DFT results

Task: estimate the r²SCAN result for HgCdTe2 (110) [I-42d] (13.8 Å film).
Answer: E_vac − E_CBM 4.26 eV

Q: What does r²SCAN give for Pt3Pd3GeSi2 [P3]?
A: The lattice constant a is 6.486 Å and the lattice constant c is 3.625 Å.

Q: What does LDA give for Ag4NiSc5 [P4/mmm]?
A: The density of states N(E) averaged over approximately E_F ± 0.2 eV is 0.857 states/eV per atom.

Task: estimate the PBEsol result for ZnCu2Au (100) [I4/mmm] (7.5 Å film).
Answer: work function Φ 4.60 eV

Q: What does r²SCAN give for MgHgF2 [R-3m]?
A: The density of states N(E) averaged over approximately E_F ± 0.4 eV is 0.058 states/eV per atom.

Q: What does HISS give for Cu3Sr2O5 (100) [Cmmm] (7.8 Å film)?
A: The work function Φ is 4.89 eV.

Task: estimate the HSE06 result for Pt substituting for Cd in zinc-blende CdTe [F-43m] (1 in 16) (remark: doubtful).
Answer: computed widest DOS gap near the Fermi level E_F 0.331 eV, computed HOMO-LUMO gap 0.331 eV, total spin magnetic moment of the cell 2 μ_B and maximum local spin moment 0.716 μ_B
Experimentally, undoped CdTe (F-43m) has a band gap of 1.44 eV.

Task: estimate the PBEsol result for CuScSe2 [P3m1].
Answer: atomic volume 20.2 Å³ per atom